Calculated properties

## BaCaF4 (R-3m), +1.5% biaxial strain in the (11-20) plane
GGA-PBEsol results
strain energy per atom: 1.946 meV/atom
avg. in-plane stress (+ = tension): 1.248 GPa

## Pb₃NP (#221)
GGA-PBEsol results
mean atomic volume: 24 Å^3/atom

## AlGaN2 (P3m1)
GGA-PBE results
mean atomic volume: 11 Å^3/atom

## RbF, sheet
r²SCAN results
ionization potential: 5.9 eV

## ordered Zr₀.₅Ti₀.₅O (#174)
SevenNet-l3i5 (machine-learned potential) results
Voigt–Reuss–Hill shear modulus: 83.60 GPa
isotropic Young's modulus in the Voigt–Reuss–Hill (VRH) scheme: 220.1 GPa
C11: 280.7 GPa
C12: 169.5 GPa
C13: 131.2 GPa
C33: 381.1 GPa

## Ti2CrN3 (P-3m1), +2.25% shear strain between [1-100] and [0001]
LDA results
net magnetic moment μ: 0.3 Bohr magnetons per atom

## face-centered cubic Pd
GGA-PBE results
mean atomic volume: 15 Å^3/atom
experiment: volume = 14.71 Å³/atom (diffraction)

## α-Ga₂O₃ (#167), -1.5% strain applied along the [1-100] axis
GFN1-xTB (tight binding) results
mean atomic volume: 10 Å^3/atom
experiment: unstrained Ga2O3 (C2/m): volume = 10.44 Å³/atom (273 K, diffraction)